* ordered Al1.5Ga0.5O3 [R3], -1% biaxial strain parallel to (0001): PET-OMat-S (machine-learned potential) strain energy 3.005 meV atom⁻¹, mean in-plane stress (negative in compression) -5.359 GPa
* copper chromium tungsten sulfide CuCrWS4 [P2/m]: GGA-PBE N(E) within ~0.2 eV of EF 0.326 states/eV per atom, spin polarisation in the vicinity of the Fermi level -34.92 %, maximum local spin moment 2.261 Bohr magnetons
* gold indium chromium selenide AuInCr4Se8 [F-43m]: GGA-PBEsol magnetic moment 0.85 μB/atom
* CN6Ti7 [R-3m], uniaxial [0001] strain of +1.2%: GGA-PBE volume 9.7 Å3/atom
* cubic LaFeO3 [Pm-3m]: r²SCAN (remark: doubtful) magnetic moment 0.85 μB/atom [lab value: LaFeO3 (orthorhombic perovskite, Pnma): saturation moment per atom = 0.0088 μB (single crystal, in a saturating field, weak ferromagnetic moment of canted antiferromagnet)]
* chalcopyrite AlCuS2, uniaxial [100] strain of +4.5%: GGA-PBE volume 19.1 Å3/atom [lab value: unstrained AlCuS2 (I-42d): volume = 18.57 Å³/atom (diffraction)]
* zirconium tantalum tungsten carbide ZrTa2WC4 [Cmmm], +3% biaxial strain parallel to (010): GGA-PBEsol calculated Eg 0.00 eV
* ordered W0.5Mo0.5N [P3m1]: GGA-PBEsol N(E) within ~0.4 eV of EF 0.383 states/eV per atom
* copper arsenide Cu3As [I-43d], uniaxially strained by -2.25% along [001], zero transverse strain: PET-OMAD-S (machine-learned potential) strain energy 3.560 meV atom⁻¹, applied uniaxial stress (σ > 0 for tension) -3.865 GPa
* ordered Ta0.5Nb0.5P [P-6m2]: GGA-PBE elastic stiffness constant C13 147.3 GPa, elastic stiffness constant C33 408.4 GPa, elastic stiffness constant C44 190.2 GPa
* cubic F2Sr, +2.4% biaxial strain parallel to (110): HSE06@PBE calculated Eg 8.90 eV
* C2SiZr [P6_3mc], -3% biaxial strain parallel to (10-10): GGA-PBEsol volume 12.7 Å3/atom
* hafnium tungsten carbide Hf4WC5 [R-3m]: MACE-MPA-0 (machine-learned potential) volume 12.1 Å3/atom
* palladium germanide Pd2Ge [P6_3/mmc], at p = 2.5 GPa: GGA-PBEsol N(E) within ~0.2 eV of EF 0.499 states/eV per atom
* zinc-blende GeC [F-43m], +3% biaxial strain in the (001) plane, other dimensions held: LDA hole effective mass (harmonic mean over directions) 0.335 mₑ, strain energy 28.34 meV atom⁻¹, mean in-plane stress (negative in compression) 11.97 GPa
* V-W compound V2W3 [C2/m], uniaxial [001] strain of +2.4%: PET-MAD-S 1.6 (machine-learned potential) volume 15.2 Å3/atom